defect chalcopyrite HgIn₂Se₄
functional: r2SCAN+rVV10
calculated Eg^dir: 1.00 eV
experiment: band gap = 1.45 eV

Na₂GaAlSi₂ (#187)
functional: HSE
calculated Eg^dir: 1.07 eV

RbGaCr2O8 (C2/m)
functional: HSE
calculated Eg^dir: 3.92 eV

Cs2TiN2 (Ibam)
functional: r2SCAN+rVV10
calculated Eg^dir: 1.51 eV

HgZnCl4 (P-42c)
functional: HSE06+D3
calculated Eg^dir: 3.93 eV
D_calc: 4.30 g/cc

InCl (#63)
functional: HSE06+D3
calculated Eg^dir: 1.61 eV
D_calc: 4.45 g/cc
energy above the lowest-energy combination of other phases: 49 meV/atom
experiment: density = 4.18 g/cm³ (red form)

AgPbBr₃ (#161)
functional: r2SCAN+rVV10
calculated Eg^dir: 2.71 eV

LuCuSeS (#11)
functional: HSE
calculated Eg^dir: 2.41 eV

Li₄FeSb₂ (#129)
functional: r²SCAN
calculated Eg^dir: 0.64 eV

NaCoO₂ (#122)
functional: r2SCAN+U
calculated Eg^dir: 1.55 eV

Na₃DyCl₆ (#14)
functional: HSE
remark: 4f levels left out
calculated Eg^dir: 6.76 eV

NaGeI₃ (#1)
functional: HSE
calculated Eg^dir: 2.78 eV

KLaS₂ (#166)
functional: HSE
calculated Eg^dir: 3.79 eV

K2PdC2 (P-3m1)
functional: HSE
calculated Eg^dir: 2.31 eV
experiment: smallest direct gap = 2.55 eV (powder, diffuse reflectance)

K2TiSe2S (C2/c)
functional: HSE
calculated Eg^dir: 1.98 eV

ordered ZnSe₀.₅S₀.₅ (#115)
functional: HSE
calculated Eg^dir: 2.68 eV
D_calc: 4.67 g/cc
energy above the lowest-energy combination of other phases: 11 meV/atom

Ca2CuO3 (Immm)
functional: r2SCAN+rVV10
calculated Eg^dir: 1.35 eV

K2B6H6 (Fm-3m)
functional: HSE
calculated Eg^dir: 6.02 eV

Cs₂AlH₅ (#107)
functional: HSE
calculated Eg^dir: 2.79 eV

ScAlCl₆ (#146)
functional: HSE
calculated Eg^dir: 5.40 eV

LiSnBr₃ (#8)
functional: HSE
calculated Eg^dir: 3.28 eV

monoclinic Cs₂CdI₄ (#11)
functional: r2SCAN+rVV10
calculated Eg^dir: 3.24 eV

Hg₃Cl₂ (#139)
functional: HSE
calculated Eg^dir: 2.44 eV

MgMo3SeS3 (P1)
functional: HSE
calculated Eg^dir: 2.03 eV

LiBe₂GaS₄ (#82)
functional: HSE
calculated Eg^dir: 4.11 eV

CaSiAsBr₃ (#156)
functional: HSE
calculated Eg^dir: 2.48 eV

Na₂As₂SeS₃ (#1)
functional: HSE
calculated Eg^dir: 2.24 eV

Hf₂Au₂GaAl (#115)
functional: HSE
calculated Eg^dir: 0.91 eV
D_calc: 11.56 g/cc
energy above the lowest-energy combination of other phases: 36 meV/atom

CsGaOBr₂ (#57)
functional: HSE
calculated Eg^dir: 4.73 eV

SrZn2N2 (P-3m1)
functional: HSE
calculated Eg^dir: 1.72 eV
calculated band gap with SOC: 1.71 eV
experiment: band gap = 1.6 eV (powder)

Li₂GeN₂ (#122)
functional: HSE
calculated Eg^dir: 4.41 eV

BaZnF₄ (#36)
functional: r²SCAN
calculated Eg^dir: 5.44 eV